First-principles data

Task: estimate the PBE+D3(BJ) result for the (001) surface of BaSi [Cmcm] (8.2 Å film) (remark: doubtful: it includes the strain energy of another functional's geometry).
Answer: surface energy 0.74 J/m2

Q: What does PBEsol give for the (10-10) wurtzite mercuric telluride surface [P63mc] (thickness t = 8.0 Å)?
A: The calculated smallest direct gap is 0.702 eV.
As measured, bulk HgTe (F-43m) has a band gap of 0 eV (a semimetal, at an unstated temperature).

Task: estimate the PBEsol result for ZrN [P63/mmc] (remark: doubtful).
Answer: mean Fermi velocity 4.751 10⁵ m/s

Q: What does PBE+D3(BJ) give for a sheet of WS2 [P63/mmc] (3 layers)?
A: The ionization energy is 5.12 eV.
When WS2 (R3m) is measured, the ionisation energy is 5.74 eV (film, 1 layer).

Q: What does PBEsol+U give for a (100) film of VO2 (about 9 Å thick, with Se for the outermost O)?
A: The net moment is 0.42 μB/atom.

Task: estimate the PBEsol result for a (110) slab of Ru2ZnSi (ruthenium zinc silicide) [P4/mmm] (thickness t = 4.1 Å).
Answer: surface energy 2.36 J/m2

Task: estimate the PBE result for the (100) orthorhombic nickel germanide surface (thickness t = 7.9 Å).
Answer: work function 4.63 eV

Task: estimate the r2SCAN+D3(BJ) result for a two-dimensional structure of gallium(II) sulfide (GaS) [R-3m] (1-layer-thick film).
Answer: ionization energy 6.48 eV
Experiment gives GaS (P63/mmc) an ionisation energy of 6.5 eV (ultraviolet photoemission in ultrahigh vacuum).